DFT results

[HSE06@PBE] In8Te2Se3S3 [P3m1, #156]: computed VBM–CBM gap = 0.82 eV
[GLLB-SC] zinc silicon nitride (ZnSiN2) [P3m1, #156], (11-20)-oriented surface, 6.1 Å thick layer: computed VBM–CBM gap = 2.94 eV
[RPBE] hcp Cd [P63/mmc], (0001) surface, 7.9 Å film: computed VBM–CBM gap = 0.00 eV [expt.: bulk Cd (P63/mmc): band gap 0 eV (a metal, no gap)]
[HSE06@PBE] WSSe [Cm], sheet, 1 layer: computed VBM–CBM gap = 2.31 eV [expt.: WSSe (P3m1): optical gap 1.84 eV (film, 1 layer, photoluminescence band centre)]
[r2SCANh] YSc2AlN4 [Pmmm, #47]: computed VBM–CBM gap = 1.14 eV
[PBE] CuAu-type NaBi, (101)-oriented surface, 16.9 Å thick layer: computed VBM–CBM gap = 0.00 eV [expt.: bulk NaBi (P4/mmm): band gap 0 eV (a metal, no gap)]
[PBE0@PBE] Pb3S2Se [I4/mmm], (110) surface, 6.0 Å film: computed VBM–CBM gap = 2.63 eV
[r2SCAN+rVV10] SnGeO4 [Cmmm, #65], (010)-oriented surface, 10.0 Å thick layer: computed VBM–CBM gap = 1.20 eV
[WC] sodium cuprate(III) (NaCuO2) [C2/m, #12]: computed VBM–CBM gap = 0.30 eV
[PBE] cubic RbBH4 [F-43m], (001) surface, 13.9 Å film: computed VBM–CBM gap = 5.63 eV
[HSE06@PBE] InAl3N4 [Cm], (010) surface, 4.8 Å film: computed VBM–CBM gap = 2.33 eV
[PBEsol] TiSiGe [C2/m, #12], (100)-oriented surface, 13.7 Å thick layer: computed VBM–CBM gap = 0.00 eV
[HSE06] BiSbSeTe2 [P2/m, #10], atomically thin sheet, 1-layer: computed VBM–CBM gap = 1.11 eV
[PBE] tantalum metal (Ta) [Im-3m, #229], (001)-oriented surface, 5.0 Å thick layer: computed VBM–CBM gap = 0.00 eV [expt.: bulk Ta (Im-3m): band gap 0 eV (a metal, no gap)]
[PBE] elemental silver (Ag) [R-3m, #166], (0001)-oriented surface, 4.9 Å thick layer: computed VBM–CBM gap = 0.00 eV [expt.: bulk Ag (Fm-3m): band gap 0 eV (a metal, no gap)]
[PBEsol] Ba2LaNbO6 [C2/m], (010) surface, 12.1 Å film: computed VBM–CBM gap = 2.66 eV
[PBEsol] MnCoPdNi [Pmm2, #25], (110)-oriented surface, 6.4 Å thick layer: computed VBM–CBM gap = 0.00 eV
[HSE06@PBE] orthorhombic tridymite (silicon dioxide) [C2221, #20]: computed VBM–CBM gap = 7.42 eV [expt.: SiO2 (quartz, P3121): band gap 9.0 eV (approximate)]
[optB88-vdW] Sb2SeTe2 [R3m, #160], atomically thin sheet, 1-layer: computed VBM–CBM gap = 0.87 eV [expt.: bulk Sb2SeTe2 (alloy, R-3m): band gap 0.42 eV (98 K, FTIR)]
[PBEsol] RuO2 [P42/mnm], (001) surface, 9.3 Å film: computed VBM–CBM gap = 0.00 eV [expt.: bulk RuO2 (P42/mnm): band gap 0 eV (a metal, no gap)]
[PBE] VW2Si6 [Fmmm, #69], (001)-oriented surface, 6.8 Å thick layer: computed VBM–CBM gap = 0.00 eV
[PBEsol] Ga2AlP3 [Imm2], (100) surface, 3.9 Å film: computed VBM–CBM gap = 1.89 eV
[HSE06@PBE] InBr [Cmcm]: computed VBM–CBM gap = 1.50 eV [expt.: band gap 2.13 eV (single crystal, 2 K, wavelength-modulated absorption)]
[PBE0] Nb2AsP [Pc, #7], (010)-oriented surface, 4.8 Å thick layer: computed VBM–CBM gap = 0.00 eV